## cubic CdO₂ [Pa3̄, no. 205], -2.4% isotropic strain within the (110) plane
HSE06 results
V/N: 12.3 Å³ per atom

## Ga2PSb [R3m], -2.4% biaxial strain in the (0001) plane
PBEsol results
V/N: 23.3 Å³ per atom

## ZrAuAl [P63/mmc], +3% uniaxial strain along [11-20]
PBEsol results
V/N: 18.0 Å³ per atom

## orthorhombic AlB₃AsSb₃ [Pmm2, no. 25]
HISS+SOC results
V/N: 19.0 Å³ per atom

## cubic Sr₂TiRuO₆ [Fm3̄m, no. 225]
HSE06 results
V/N: 11.9 Å³ per atom

## orthorhombic K₂TlCl₃ [Immm, no. 71]
AM05 results
V/N: 32.4 Å³ per atom

## rhombohedral Li₂HfCl₆ [R3̄, no. 148]
LDA results
V/N: 20.5 Å³ per atom

## delafossite AgAlO2 [R-3m], -1.6% biaxial strain in the (0001) plane
OFR2 results
V/N: 10.7 Å³ per atom
experiment: unstrained AgAlO2 (P63/mmc): volume 11.09 Å³/atom (diffraction)

## tetragonal BaZnAsF [P4/nmm, no. 129]
r2SCAN results
V/N: 21.4 Å³ per atom

## tetragonal Ag₂MgSiO₄ [I4̄2m, no. 121]
r2SCAN results
V/N: 12.9 Å³ per atom

## trigonal Cd₂Hg₄STe₅ [P3m1, no. 156], under uniaxial strain of +0.5% in the [11̄00] direction
PET-MAD-S 1.6 (machine-learned potential) results
V/N: 33.9 Å³ per atom

## rock-salt TiC, under uniaxial strain of +2% in the [111] direction
WC results
V/N: 10.1 Å³ per atom
experiment: unstrained TiC (Fm-3m): volume 10.13 Å³/atom (diffraction)

## tetragonal LaCuZnGa₂ [I4̄m2, no. 119]
HSEsol results
V/N: 18.6 Å³ per atom

## NbZn2 [I4/mmm]
HSE03 results
V/N: 15.5 Å³ per atom
experiment: NbZn2 (P63/mmc): volume 15.02 Å³/atom (diffraction)

## CaInVF6 [P312]
r2SCAN results
V/N: 17.7 Å³ per atom

## monoclinic Ti₂VC₂N [C2/m, no. 12]
PBEsol results
remark: doubtful: it relaxed to a cell whose proportions differ from the given one's by over 8%
V/N: 9.3 Å³ per atom